DFT results

Crystal & Method & V/N [Å³ per atom] & measured \\
\hline
fluorite-type O2Sn & MACE-MPA-0 (machine-learned potential) & 11.0 & O2Sn (P42/mnm): volume = 11.92 Å³/atom (diffraction) \\